Computed values

In3GaSe3S (space group P3m1), +0.5% biaxial strain in the (0001) plane; PBE+D3(BJ); lattice constant a 3.948 Å; lattice constant c 16.38 Å; density 5.131 g/cm³; mean distance to the nearest neighbour 2.590 Å; shortest distance from In to its first shell of neighbours 2.554 Å; longest distance from In to its first shell of neighbours 2.798 Å
MnCr2O4 (space group Fd-3m); LDA; largest spin moment on one atom 4.238 μB
rhombohedral TaNb₃S₈ (space group R3m); LDA; bulk modulus 63 GPa
monoclinic CoPd₃Si₄ (space group Pm); PET-MAD-S 1.6 (machine-learned potential); volume 13.9 Å³ per atom
tetragonal calcium titanate perovskite, -1% uniaxial strain along [110]; GGA-PBE; volume 11.4 Å³ per atom; vs experimental value: unstrained CaTiO3 (I4/mcm): volume 11.76 Å³/atom (298 K, diffraction)
tetragonal HfTaNbN₃ (space group I4mm); PET-OMat-S (machine-learned potential); volume 11.3 Å³ per atom
orthorhombic Pb₂TiSnO₆ (space group Pmm2); MACE-MPA-0 (machine-learned potential); volume 13.6 Å³ per atom
monoclinic TaVMoSi₆ (space group P2); GGA-PBE; shortest distance from Si to its first shell of neighbours 2.502 Å; longest distance from Si to its first shell of neighbours 3.260 Å